infinite-layer SrCuO2 (P4/mmm), Re substituting for Sr, 1 in 8 | HSE12 (remark: doubtful: differences from other cells or methods may come from unequal k-meshes, smearings or other settings) | maximum spin magnetic moment on a single atom 1.437 μ_B
(100) V3Sc2O8 surface (C2/m), d_slab = 5.0 Å | r2SCAN+rVV10 | maximum spin magnetic moment on a single atom 1.354 μ_B
(110) NiY2F8 surface (C2/m), d_slab = 5.5 Å | PBEsol | maximum spin magnetic moment on a single atom 1.668 μ_B
PtFeZr2Sb2 (I-42d), neutral iron-on-platinum antisite defect, supercell of 24 atoms | PBEsol+SOC | maximum spin magnetic moment on a single atom 1.146 μ_B | largest magnitude of the atomic orbital moment μ_L 0.049 μ_B
WMo2Cr (F-43m), (110) surface, 8.7 Å film | PBEsol | maximum spin magnetic moment on a single atom 0.356 μ_B
Mg2BaSb2 (C2/c), tellurium dopant on an antimony site, 1-in-16 replacement | BLYP | maximum spin magnetic moment on a single atom 0.022 μ_B
(11-20) MnLaSbO6 surface (P312), d_slab = 7.7 Å | HISS | maximum spin magnetic moment on a single atom 2.779 μ_B
CrRb3H6 (Fm-3m) | HISS | maximum spin magnetic moment on a single atom 2.443 μ_B
Nb2Cu3O8 (P-1) | r2SCAN (remark: not the ground state) | maximum spin magnetic moment on a single atom 0.681 μ_B [experimental value: ordered moment 0.89 μB (triclinic, polar helicoidal magnetic phase, powder, for Cu, 1.6 K)]
delafossite silver indium oxide (R-3m), chromium dopant on a silver site, 7.69% Cr doping | RS-DDH (remark: doubtful: differences from other cells or methods may come from unequal k-meshes, smearings or other settings) | maximum spin magnetic moment on a single atom 3.369 μ_B
(100) MnK2I5 surface (I4mm), d_slab = 4.2 Å | PBEsol | maximum spin magnetic moment on a single atom 3.751 μ_B
VHfO4 (C2/m) | PBEsol | maximum spin magnetic moment on a single atom 0.754 μ_B
MnY2AsO8 (I-4m2) | HSE06 | maximum spin magnetic moment on a single atom 1.616 μ_B
In2Al5P4As3 (R3m), neutral As vacancy (site 3 of 3), 42-atom cell | r2SCAN+rVV10 | maximum spin magnetic moment on a single atom 0.118 μ_B
MnTiSe4 (C2/m), two-dimensional (2D) nanosheet, 2 ML | HSE06 | maximum spin magnetic moment on a single atom 3.720 μ_B
orthorhombic perovskite RhSmO3 | WC | maximum spin magnetic moment on a single atom 5.127 μ_B